With PBEsol, we obtain for alpha-Ga2O3 (-2.4% biaxial strain parallel to (10-10)) a cell volume per atom of 9.4 Å3/atom. In experiments on unstrained Ga2O3 (C2/m), the volume is 10.44 Å³/atom (273 K, diffraction).
With HSE06, we obtain for NiPt (R-3m) a theoretical VBM–CBM gap of 0.00 eV. When Pt0.5Ni0.5 (alloy, disordered fcc, Fm-3m) is measured, the band gap is 0 eV (a metal, no gap).
With r2SCAN, we obtain for NbPtAl2 (P4/mmm) (+1.5% uniaxial strain parallel to [001]) an a-axis length of 2.898 Å, a c-axis length of 7.397 Å, a theoretical density of 9.139 g/cc, an average nearest-neighbour interatomic distance of 2.705 Å, a shortest Nb–neighbor distance in the first coordination shell of 2.879 Å and a largest Nb–ligand distance in the first coordination shell of 2.898 Å.
Calculations on GaB2N2P (I-4m2) (+1.2% biaxial strain in the (001) plane) with r2SCAN (remark: without LO-TO splitting) yield a highest optical phonon frequency at Γ of 927 cm-1.
Calculations on Rb2NiF6 (Fm-3m) (using the Cs2NiF6 cell parameters) with HSE06 yield a theoretical lowest direct band-gap energy E_dir of 4.469 eV.
Calculations on Cs3Cu3As2 (R-3m) with HSE06 yield a formation enthalpy of -0.39 eV atom⁻¹.
Calculations on CoAgTe4 (P2/m) with BEEF-vdW yield an electronic DOS in a window of about ±0.2 eV centered on the Fermi energy of 0.580 states/eV per atom, a modulus of rigidity (Hill average) of 16.26 GPa, a Hill-averaged Young's modulus of 42.00 GPa, a ν_VRH of 0.292, a longitudinal sound speed in the polycrystalline material of 2.800 km/s and a transverse elastic wave velocity in the polycrystal of 1.519 km/s.
Calculations on HfTi2AlB (P4/mmm) with r2SCAN+SOC yield a formation enthalpy of -0.43 eV atom⁻¹.